Simulation summary

## Ba2CaB6O12 (R-3)
DFT-PBEsol results
cell volume per atom: 12.3 Å3/atom
expt.: volume 12.48 Å³/atom (diffraction)

## cubic CrMn3 (Pm-3m)
DFT (LDA) results
cell volume per atom: 10.3 Å3/atom

## hexagonal HfPdSb (P-62m), biaxial ε∥ = +1%, (0001) plane
CHGNet 0.3.0 (machine-learned potential) results
energy relative to the unstrained structure: 0.574 meV/atom
average in-plane stress (tensile positive): 0.350 GPa

## orthorhombic ScB3N4 (Amm2), ordered Ima2 structure
DFT-PBEsol results
remark: doubtful: a label or description may not fit the structure that was computed
extinction coefficient at 193 nm: 1.148

## rhombohedral CrGaB2O6 (R-3), under uniaxial strain of +1.5% in the [0001] direction
DFT-PBEsol results
a: 4.568 Å
unit-cell parameter c: 14.38 Å
mass density: 4.587 g/cm³
average nearest-neighbour interatomic distance: 1.505 Å
shortest Cr–neighbor distance in the first coordination shell: 1.993 Å
largest Cr–ligand distance in the first coordination shell: 1.993 Å

## rhombohedral Y3Ga2Al2N7 (R3m), at the lattice parameters of Sc3Ga2Al2N7
DFT-HSE06 results
calculated lowest direct band-gap energy E_dir: 1.534 eV

## Zr2GeC MAX phase (P63/mmc)
PET-MAD-S 1.6 (machine-learned potential) results
Hill shear modulus: 88.24 GPa
E_VRH: 216.8 GPa
elastic modulus C11: 241.7 GPa
elastic modulus C12: 66.43 GPa
elastic modulus C13: 100.0 GPa
elastic modulus C33: 183.0 GPa

## chalcopyrite CuBSe2, biaxial ε∥ = -0.5%, (100) plane
PET-OMat-S (machine-learned potential) results
cell volume per atom: 17.1 Å3/atom

## Y3Se2 (R-3m), on the lattice of In3Se2
DFT-r2SCAN results
density of states within about 0.2 eV of the Fermi energy: 0.828 states/eV per atom

## monoclinic BaSr3Au4Pb4 (C2/m)
DFT-r2SCAN results
ΔEf: -0.68 eV/atom

## rhombohedral InCdSb (R3m)
SOGGA results
calculated bandgap: 0.00 eV

## Ta4Mo3 (I4/mmm), +2% uniaxial strain along [100]
WC results
R at 589 nm: 56.32 %
589 nm refractive index: 3.510
extinction coefficient at 589 nm: 3.436
193 nm refractive index: 0.989
extinction coefficient at 193 nm: 2.976

## Sc2Co3Al (P63/mmc)
DFT-PBEsol results
cell volume per atom: 13.7 Å3/atom

## tetragonal GdSb2O4Cl (P4/mmm)
DFT-r2SCAN results
hole effective mass (harmonic mean over directions): 0.817 m_e
Hill shear modulus: 44.21 GPa
E_VRH: 112.8 GPa
elastic modulus C11: 191.7 GPa
elastic modulus C12: 101.5 GPa
elastic modulus C13: 34.96 GPa

## Zn2SSe (Cm), -0.5% uniaxial strain along [100]
DFT-PBEsol results
effective mass of electrons: 0.13 m_e

## trigonal Mg5ZnS2Te4 (P3m1)
PET-MAD-S 1.6 (machine-learned potential) results
lowest zone-center optical phonon frequency (negative if imaginary): 23.25 1/cm

## Cd2Al2Se3Te2 (P-3m1), +1.5% biaxial strain in the (0001) plane
HSE06+D3 results
calculated bandgap: 1.86 eV

## SrAgBi (P-6m2)
DFT-PBEsol results
bulk modulus K: 42 GPa

## Ir3Ag2Cu2 (I4mm)
SevenNet-l3i5 (machine-learned potential) results
elastic modulus C44: 61.68 GPa
polycrystalline Poisson's ratio ν (Hill average): 0.346
longitudinal wave speed cL in a polycrystal: 4.196 km/s
polycrystalline transverse sound velocity: 2.035 km/s
elastic Debye temperature θD: 276.1 K

## monoclinic Ba2Sb2O7 (C2/m), at the lattice parameters of Ba2As2O7
DFT-PBEsol results
calculated bandgap: 2.21 eV

## cubic Y3TiN (Pm-3m)
DFT-r2SCAN results
cell volume per atom: 22.4 Å3/atom

## orthorhombic LaMnSi2 (Cmcm)
DFT-HSE06 results
remark: doubtful
bulk modulus K: 86 GPa

## trigonal V2Zr3S3Se7 (P3m1)
v2-sregTM results
magnetic moment per atom: 0.15 μB/atom

## WMo8 (I4/mmm)
DFT-HSE06 results
calculated bandgap: 0.00 eV

## Eu2CdAsSb (Cmc21)
DFT-HSE06 results
magnetic moment per atom: 2.80 μB/atom

## hexagonal Cu2Ge3 (P6_3/mmc)
DFT-PBEsol results
bulk modulus K: 102 GPa

## tetragonal BaYFe2O5 (P4/mmm)
PBEsol+SOC results
maximum spin magnetic moment on a single atom: 3.005 Bohr magnetons
magnitude of the largest atomic orbital magnetic moment: 0.037 Bohr magnetons

## tetragonal LuNi2Ge2 (I4/mmm)
rVV10 results
ΔEf: -0.54 eV/atom

## hexagonal TaAg3Al2 (P6_3/mmc)
PET-OMAD-S (machine-learned potential) results
Hill shear modulus: 38.77 GPa
E_VRH: 105.4 GPa
elastic modulus C11: 201.0 GPa
elastic modulus C12: 119.0 GPa
elastic modulus C13: 75.01 GPa
elastic modulus C33: 192.5 GPa

## CoN (F-43m), +2% biaxial strain in the (110) plane, other dimensions held
DFT-PBEsol results
calculated bandgap: 0.00 eV

## monoclinic Li2Pb2Se3 (C2/m), at the lattice parameters of Li2Sn2Se3
DFT-HSE06 results
calculated lowest direct band-gap energy E_dir: 1.212 eV

## HfCo6Ge6 (P6/mmm), +0.8% biaxial strain in the (10-10) plane
r2SCAN+rVV10 results
density of states within about 0.4 eV of the Fermi energy: 0.585 states/eV per atom